Compound; Space group; System; Functional; WF [eV]; expt.
orthorhombic HfWO4(0 1 0) surface; Cmmm; 6.9 Å film; DFT (PBEsol); 3.88; -
cubic TiMoRe2(1 1 0) surface; Fm-3m; 8.8 Å film; r2SCAN+SOC; 4.80; -
2H-TaS2; -; two-dimensional crystal, 1 layer; DFT (r2SCAN); 6.03; TaS2 (P63/mmc): work function = 5.6 eV
Heusler ScCu2In(1 1 0) surface; -; 6.8 Å film; WC; 3.95; -
trigonal InAuNiSn(11-20) surface; P3m1; 6.2 Å film; DFT (r2SCAN); 4.53; -
orthorhombic TaWMo(1 0 0) surface; Fmm2; 4.7 Å film; DFT (LDA); 4.31; -
zincblende GaBi(1 1 0) surface; -; 6.7 Å film; vdW-DF-cx; 4.08; -
orthorhombic LaNiZnSi(1 0 0) surface; Cmmm; 6.2 Å film; DFT (r2SCAN); 3.75; -
hexagonal RhCo(11-20) surface; P-6m2; 5.3 Å film; DFT (PBEsol); 4.63; -
Ta2WS6; Cm; sheet, 2 layers; vdW-DF-cx; 6.11; -
hcp Ru; P63/mmc; (0001) surface, 12.7 Å film; DFT (PBE); 5.01; work function = 5.52 eV (single crystal, (0001) face, photoemission)
CoCuSi2; -; film, in (010) orientation,, about 12 Å thick (on the ordered crystal's own axes), with Pd for the outermost Cu; DFT (PBE); 4.24; -